First-principles data

crystal & symmetry & case & theory & remark & volume [Å³/atom] & experiment \\
\hline
C4H5N3O5 & P-1 & -1.5% biaxial strain in the (001) plane & rVV10 & - & 9.4 & unstrained C4H5N3O5 (P-1): volume 9.84 Å³/atom (170 K, diffraction) \\
Zr3TiSe8 & Cmmm & - & HSE06 hybrid DFT & - & 25.5 & - \\
Ca3MgSi6 & Pm & - & MACE-MPA-0 (machine-learned potential) & doubtful: it relaxed to a cell whose proportions differ from the given one's by over 8% & 24.1 & - \\
Hf6PtSn & P-3 & - & DFT (PBEsol) & - & 19.9 & - \\